[r2SCAN+rVV10] ordered Sn₀.₂₅Ge₀.₇₅Se (P2₁/m) (remark: doubtful: it includes the strain energy of another functional's geometry): enthalpy of formation = -0.23 eV atom⁻¹
[PBE] ordered Ba₀.₅Sr₀.₅TiO₃ (Cm), neutral V_O (site 2 of 4), supercell size: 30 atoms: M_tot per cell = 0.000 μ_B, largest single-site spin moment (m_max) = 0.000 μ_B
[r2SCAN] CoAuSi₂ (Pmn2₁): electronic density of states near the Fermi level (within about 0.2 eV) = 0.352 states/eV per atom
[PBEsol] InGaAlAs₃ (Imm2), neutral V_As (next to 2 Al and 2 In), supercell size: 30 atoms: average outward displacement of the defect's nearest neighbors = -0.276 Å, greatest distance moved by any host atom = 0.571 Å
[HSE06@PBE] 4H-SiC(101̄0) slab (P6₃mc), 8.0 Å layer with hydrogen surface passivation: ionisation energy = 5.63 eV
[SCAN] fluorite-type SrF₂, Ag_Sr, sublattice concentration 1/8: M_tot per cell = 1 μ_B, largest single-site spin moment (m_max) = 0.653 μ_B
[r2SCAN] Se (P3₁21), neutral Oᵢ, supercell size: 27 atoms: calculated largest energy gap near the Fermi level = 0.568 eV, calculated ε(lowest unoccupied) − ε(highest occupied) = 0.568 eV [measured: undoped Se (P3121): band gap 1.74 eV]
[PBEsol] W₃GeSi₅(100) slab (Fmm2), slab thickness = 9.1 Å: electron work function = 4.45 eV
[HSE06] monoclinic NiP₂ (C2/c) (remark: doubtful: the k-points may have missed a band edge, or a crossing of bands): calculated direct gap Eg,dir = 1.567 eV [measured: band gap 0.73 eV (optical absorption edge at room temperature)]
[SevenNet-l3i5 (machine-learned potential)] Sc3In4GaBAl3N12 (P3), neutral In vacancy (site 3 of 4), 24-atom cell, from the pure elements: defect formation energy = 5.56 eV
[MACE-MPA-0 (machine-learned potential)] ordered CdS₀.₇₅Te₀.₂₅ (R3̄m): enthalpy of formation = -0.44 eV atom⁻¹
[PBEsol] wurtzite InSb(112̄0) slab, slab thickness = 6.9 Å: calculated E_gap = 0.65 eV [measured: bulk InSb (ZnS type, F-43m): band gap 0.17 eV (298 K)]
[PBE] NaCrN₂ (I4̄2d), neutral V_Na, supercell size: 32 atoms: average outward displacement of the defect's nearest neighbors = 0.065 Å, greatest distance moved by any host atom = 0.342 Å
[PBEsol] TiSi₂, (001) surface slab, about 7 Å thick, with aluminum in place of the outermost silicon: electronic density of states near the Fermi level (within about 0.2 eV) = 0.852 states/eV per atom
[PBEsol] ordered Ga₀.₈Al₀.₂As(100) slab (I4̄), slab thickness = 4.5 Å: γ_surf = 1.09 J/m2
[PET-OMat-S (machine-learned potential)] LaTiNO2 (I212121), Zr substituting for La, 1 in 6: substitutional energy = 1.31 eV
[PBEsol] YSc₃O₆ (R3), neutral V_Sc (site 3 of 3), supercell size: 40 atoms: M_tot per cell = 3 μ_B, largest single-site spin moment (m_max) = 0.479 μ_B
[r2SCAN] Na2PdAs2 (Cmcm) (remark: doubtful: it includes the strain energy of another functional's geometry): enthalpy of formation = -0.53 eV atom⁻¹
[PBEsol] ordered Ge₀.₁₂₅Si₀.₈₇₅ (Pm), neutral V_Ge, 32-atom host supercell, Ge-rich regime (remark: doubtful): defect formation energy = 3.32 eV
[PBE] alpha-GeTe (R3m), neutral Te interstitial, 32-atom cell: calculated ε(lowest unoccupied) − ε(highest occupied) = 0.000 eV
[SevenNet-0 (machine-learned potential)] MgSiN2 (R3m), (11-20) surface, 4.6 Å film: γ_surf = 1.21 J/m2
[PBEsol] CuInAl (Fmmm) (remark: without LO-TO splitting): highest Γ-point phonon frequency = 246 cm⁻¹
[PBE] FeCoB2 (P21/m): shortest interatomic contact = 1.810 Å
[PBEsol] ordered Ga₀.₅Al₀.₅As₀.₅Sb₀.₅ (P3m1): V/N = 25.7 Å^3/atom
[PBEsol] ordered ThAs₀.₂₅P₀.₇₅ (Im3̄m): enthalpy of formation = -1.22 eV atom⁻¹
[PBE] ordered Mg₀.₇₅Zn₀.₂₅O(112̄0) slab (P3m1), slab thickness = 4.9 Å: γ_surf = 1.22 J/m2
[SevenNet-l3i5 (machine-learned potential)] ordered In₀.₂₅Ga₀.₅Al₀.₂₅Sb₀.₇₅As₀.₂₅ (Cm): shear modulus (VRH average) = 18.10 GPa, aggregate Young's modulus Y (VRH) = 47.41 GPa, highest zone-center phonon frequency of the computed cell = 288.1 cm⁻¹, mixing energy relative to InGa₂AlSb₄ and InGa₂AlAs₄ in the Cm structure = 15.60 meV/atom, VRH Poisson's ratio = 0.310, estimated Vickers hardness (empirical correlation) = 2.733 GPa
[LDA] NbW₃C₄ (Pm3̄m): incompressibility = 388 GPa
[PBE+D3(BJ)] KCaCO₃F(112̄0) slab (P6̄m2), slab thickness = 7.6 Å: γ_surf = 0.70 J/m2
[PBE] TiMoN(110) slab (I4₁md), slab thickness = 7.4 Å (remark: doubtful: it includes the strain energy of another functional's geometry): γ_surf = 2.83 J/m2
[HSE06@PBE] GaAlO₃, (100) surface slab, thickness ≈ 12 Å, indices referred to the ordered cell: calculated E_gap = 4.74 eV
[r2SCAN] NiCuZn₂(110) slab (Pmmm), slab thickness = 6.3 Å (remark: doubtful: it includes the strain energy of another functional's geometry): γ_surf = 1.40 J/m2